Calculated properties

* trigonal MoReS4 (P-3m1, trigonal), under 0.5 GPa: r2SCAN+D3(BJ) volume 18 Å³/atom
* tetragonal PbZn4Te5 (I4/mmm, tetragonal): r2SCAN meta-GGA volume 26 Å³/atom
* triclinic C8H10INO (P-1, triclinic): rVV10 volume 10 Å³/atom
* zeta-FeZn13, (001) biaxial strain, ε = +1.2%: PET-OMat-S (machine-learned potential) volume 15 Å³/atom; vs experiment: unstrained FeZn13 (C2/m): volume = 14.66 Å³/atom (293 K, diffraction)
* orthorhombic MoIr5 (Cmmm, orthorhombic): GGA-PBEsol volume 14 Å³/atom
* tetragonal V2Co (I4/mcm, tetragonal): GGA-PBEsol volume 12 Å³/atom
* trigonal TaNbS4 (P-3m1, trigonal): r2SCAN+D3(BJ) volume 19 Å³/atom
* monoclinic CCl3F3Ge (C2/m, monoclinic): HSE06+D3 volume 23 Å³/atom
* hexagonal Ta6FeSb2 (P-62m, hexagonal): r2SCAN meta-GGA volume 18 Å³/atom
* Mg6SnSiNF (F-43m), -0.8% uniaxial strain along [111]: vdW-DF3-opt1 volume 16 Å³/atom
* monoclinic CaPb2O5 (C2/c, monoclinic): GGA-PBEsol volume 15 Å³/atom
* monoclinic Au2InPd7Sn2 (Cm, monoclinic), under 5 GPa: PET-MAD-S 1.6 (machine-learned potential) volume 16 Å³/atom
* monoclinic CuAgSbO3 (Pc, monoclinic): HSE06 hybrid DFT volume 14 Å³/atom
* FePd3Ag (Cmcm): PET-OMat-S (machine-learned potential) volume 15 Å³/atom
* rhombohedral Ru2CoAl4 (R-3m, rhombohedral): LAK volume 14 Å³/atom
* rhombohedral Co2Pt2Ni3 (R3m, rhombohedral): GGA-PBEsol volume 12 Å³/atom